{"compound": "CaLa2MnO", "space_group": "P4/mmm", "method": "r²SCAN", "mass density [g/cm³]": 5.18, "energy above the lowest-energy combination of other phases [meV/atom]": 136, "energy of cohesion [eV/atom]": 4.36, "N(E_F) [per eV per atom]": 0.72}
{"compound": "monoclinic potassium tetrafluoroaurate(III)", "space_group": "C2/m", "method": "r²SCAN", "enthalpy of formation [eV/atom]": -2.0}
{"compound": "orthorhombic V₂MoB₄", "space_group": "Immm", "method": "r²SCAN", "enthalpy of formation [eV/atom]": -0.7}
{"compound": "rhombohedral Zn₂Mo₃O₈", "space_group": "R3̄m", "experimental value": "Zn2Mo3O8 (P63mc): smallest direct gap = 1.9 eV (single crystal, photoelectrochemical photocurrent spectrum)", "method": "r2SCAN+U", "theoretical smallest valence-to-conduction band separation at the same k-point [eV]": 1.58}
{"compound": "Li3InCl6", "space_group": "Fmmm", "method": "PBEsol", "theoretical E_gap [eV]": 3.5}
{"compound": "monoclinic CeCdF₆", "space_group": "P2₁/m", "method": "r²SCAN", "total magnetic moment per atom [μB per atom]": 0.0}
{"compound": "monoclinic MnCoIr₂Si₂", "space_group": "P2₁/m", "method": "r²SCAN", "shear modulus μ [GPa]": 70, "E-modulus [GPa]": 183}
{"compound": "LiCa2FeN2", "space_group": "I-42m", "method": "r²SCAN", "total magnetic moment per atom [μB per atom]": 0.0}